With r2SCAN, we obtain for delafossite LaCuO2 (R-3m) (-1.2% biaxial strain in the (0001) plane) a computed smallest direct gap of 2.834 eV. Calculations on trigonal LaZrCo$_{2}$Si$_{2}$ (No. 164) (-1% biaxial strain parallel to (0001)) with SevenNet-l3i5 (machine-learned potential) yield a volume of 17.5 Å³/atom. Calculations on monoclinic In$_{3}$AlN$_{2}$As$_{2}$ (No. 5) with HSE06 yield a volume of 19.3 Å³/atom. With HSE06, we obtain for CdIn2GeSbAs3 (Cm) an energy of formation of -0.21 eV/atom. With SevenNet-0 (machine-learned potential), we obtain for tetragonal KSrTi$_{2}$O$_{6}$ (No. 123) a shear modulus (Hill average) of 77.18 GPa, a Young's modulus (Hill average) of 199.6 GPa, an elastic constant C11 of 261.3 GPa, an elastic constant C12 of 117.2 GPa, an elastic constant C13 of 101.1 GPa and an elastic constant C33 of 283.0 GPa. Calculations on rhombohedral Ca$_{2}$LaTaO$_{6}$ (No. 148) (-1.6% biaxial strain parallel to (0001)) with HSE06+BSE (remark: doubtful) yield a binding energy of the lowest direct exciton of 1.075 eV, an energy of the lowest bright exciton of 4.818 eV and a refractive index at 589 nm with excitons of 2.150. With PBEsol, we obtain for monoclinic MgWS$_{4}$ (No. 13) (remark: without LO-TO splitting) a top optical phonon of 448 cm-1. Calculations on rhombohedral Cu$_{3}$S$_{2}$Se (No. 160) with SevenNet-0 (machine-learned potential) yield an elastic constant C44 of 13.64 GPa, a Poisson's ratio (Hill average) of 0.418, a longitudinal speed of sound in a polycrystal of 4.487 km/s, a transverse speed of sound in a polycrystal of 1.684 km/s and an elastic Debye temperature of 214.4 K. Calculations on chalcopyrite magnesium silicon arsenide (under 0.5 GPa pressure) with B1WC yield a computed smallest direct gap of 1.874 eV. In experiments on MgSiAs2 (I-42d) at ambient pressure, the optical gap is 1.83 eV (at an unstated temperature). With PBEsol, we obtain for WN2 (P-6m2) (-1.2% biaxial strain in the (10-10) plane) (remark: without LO-TO splitting) a top optical phonon of 1152 cm-1. Calculations on orthorhombic Ca$_{2}$HgF$_{6}$ (No. 71) (-1.2% biaxial strain parallel to (001)) with LDA yield a computed band gap of 2.85 eV. Calculations on tetragonal LaZn$_{2}$Sb (No. 123) with MS-B86bl (remark: doubtful: it includes the strain energy of another functional's geometry) yield an energy of formation of -0.43 eV/atom. With r2SCAN, we obtain for β-YPS (-0.75% biaxial strain parallel to (100)) a computed smallest direct gap of 5.451 eV. With PBEsol, we obtain for orthorhombic TaNb$_{2}$Sb$_{3}$ (No. 44) (remark: without LO-TO splitting) a top optical phonon of 244 cm-1. With r2SCAN, we obtain for rhombohedral tetraaluminium tricarbide ((10-10) in-plane biaxial strain of +2%, no out-of-plane cell relaxation) an energy relative to the unstrained cell of 11.52 meV/atom and a mean in-plane stress, positive in tension of 7.799 GPa. Calculations on Rb2BiSbO4 (C2) with HSE06 yield a computed smallest direct gap of 3.010 eV. Calculations on monoclinic Ti$_{2}$MoGeSi$_{5}$ (No. 5) with OFR2 yield a density of states within about 0.2 eV of the Fermi level of 0.293 states/eV per atom. Calculations on Ti2RuZn (P4/mmm) (+2% uniaxial strain along [001], other dimensions held) with HSE06 yield a density of states within about 0.2 eV of the Fermi level of 0.260 states/eV per atom, a mean Fermi velocity of 3.361 10⁵ m/s, an energy relative to the unstrained cell of 3.842 meV/atom and a uniaxial stress, positive in tension of 4.033 GPa. With r2SCAN, we obtain for hexagonal HfCuIn (No. 186) a lowest optical phonon at the zone centre (negative if imaginary) of 99.56 cm⁻¹. Calculations on rhombohedral Ti$_{3}$Te$_{5}$Se (No. 146) with r2SCAN+rVV10 yield a volume of 26.6 Å³/atom. With HSE06, we obtain for cubic Na$_{4}$BaSr$_{3}$As$_{4}$ (No. 215) an energy of formation of -0.96 eV/atom. With HSE06, we obtain for monoclinic potassium dioxodithiomolybdate (No. 15) an energy of formation of -1.57 eV/atom. Calculations on tetragonal NdIrSi$_{3}$ (No. 107) with PBEsol+U yield a net moment of 0.61 μB/atom. With PBEsol, we obtain for trigonal TaW$_{4}$Ru (No. 164) a bulk modulus of 303 GPa.